DFT results

crystal	symmetry	case	experiment	method	remark	result
ordered Mg0.5Hg0.5GeAs2	I-4	ε_[001] = +2.4%, uniaxial	-	SCAN	doubtful: the gap is so narrow that the bands may be crossed or inverted	computed smallest valence-to-conduction band gap at the same k-point 0.096 eV
BSeF	P3m1	-	-	SOGGA	-	computed smallest valence-to-conduction band gap at the same k-point 3.937 eV
Ag5H4F	R-3m	-	-	HSE06 hybrid DFT	-	computed smallest valence-to-conduction band gap at the same k-point 0.712 eV; hole conductivity effective mass (directional harmonic mean) 0.261 m_e
K2Li2ThO4	C2/m	(001) plane strained biaxially by -2.25%, remaining dimensions unchanged	-	r2SCAN meta-GGA	-	computed smallest valence-to-conduction band gap at the same k-point 3.991 eV
HfPtSi	F-43m	pressurized to 7.5 GPa	-	HSE06 hybrid DFT	-	computed smallest valence-to-conduction band gap at the same k-point 2.778 eV
SrCa5O6	C2/m	-	-	r2SCAN meta-GGA	-	computed smallest valence-to-conduction band gap at the same k-point 4.353 eV
Sr4HfPbO8	P2/m	applied [001]–[010] shear of +2.25%	-	evGW0@PBEsol	-	computed smallest valence-to-conduction band gap at the same k-point 3.355 eV
Mg3SnSe4	Cmmm	-	-	DFT-LDA	-	computed smallest valence-to-conduction band gap at the same k-point 1.462 eV
wolframite-type MgWO4	P2/c	+2% equibiaxial strain in (001)	unstrained MgWO4 (wolframite, P2/c): band gap = 4.06 eV (direct, optical absorption)	r2SCANh	-	computed smallest valence-to-conduction band gap at the same k-point 4.772 eV
MgZn2Se3	I-4m2	-1% equibiaxial strain in (001)	-	RS-DDH	-	computed smallest valence-to-conduction band gap at the same k-point 2.853 eV
Cu2CdSnS2Se2	C2	+0.75% equibiaxial strain in (001)	-	r2SCAN meta-GGA	doubtful: the gap is so narrow that the bands may be crossed or inverted	computed smallest valence-to-conduction band gap at the same k-point 0.080 eV
HgAg2I4	I-42m	-	HgAg2I4 (I-4): band gap = 2.45 eV (nanostructure, diffuse reflectance)	vdW-DF3-opt2	-	computed smallest valence-to-conduction band gap at the same k-point 0.878 eV
GeZr2S3Se3	P3m1	-1.5% equibiaxial strain in (10-10)	-	r2SCAN+rVV10	doubtful: the gap is so narrow that the bands may be crossed or inverted	computed smallest valence-to-conduction band gap at the same k-point 0.981 eV
Sr2AuAs	Fm-3m	-	-	mTASK	-	computed smallest valence-to-conduction band gap at the same k-point 1.755 eV
ordered InSe0.5S0.5	Cm	ε_[010] = -1%, uniaxial	-	HSE06+D3(BJ)	-	computed smallest valence-to-conduction band gap at the same k-point 2.217 eV
α-B	-	ε_[11-20] = +2.25%, uniaxial	B (amorphous): smallest direct gap = 1.38 eV (film, from spectral dependence of imaginary permittivity, optical constants)	DFT-LDA	-	computed smallest valence-to-conduction band gap at the same k-point 2.046 eV
Li3F2Cl	P-3m1	-	-	MS1	-	computed smallest valence-to-conduction band gap at the same k-point 5.523 eV
trigonal silver dicyanamide (AgC2N3)	-	applied [0001]–[11-20] shear of +6.75%	-	HISS	-	computed smallest valence-to-conduction band gap at the same k-point 5.128 eV
KTlCu4Nb2S8	Pm	+2% equibiaxial strain in (100)	-	DD-RSH-CAM+SOC	-	computed smallest valence-to-conduction band gap at the same k-point 3.112 eV
AlBNP	Pmc21	+2% biaxial strain in the (001) plane	-	HSE06 hybrid DFT	-	computed smallest valence-to-conduction band gap at the same k-point 1.606 eV
LuSb2O4Cl	P4/mmm	+2.4% equibiaxial strain in (100)	-	MS0	-	computed smallest valence-to-conduction band gap at the same k-point 1.757 eV
ordered Mg0.5Zn0.5Se	R-3m	-1% equibiaxial strain in (0001)	-	DFT (PBEsol)	-	computed smallest valence-to-conduction band gap at the same k-point 0.618 eV
YScIn2N4	P4mm	+2% biaxial strain in the (001) plane, other dimensions held	-	DFT-LDA	-	computed smallest valence-to-conduction band gap at the same k-point 0.629 eV
ScNbO4	Cmc21	+2.4% biaxial strain in the (001) plane, other dimensions held	unstrained ScNbO4 (monoclinic wolframite-type, P2/c): band gap = 4.8 eV (powder, UV-vis diffuse reflectance)	r2SCAN meta-GGA	-	computed smallest valence-to-conduction band gap at the same k-point 3.337 eV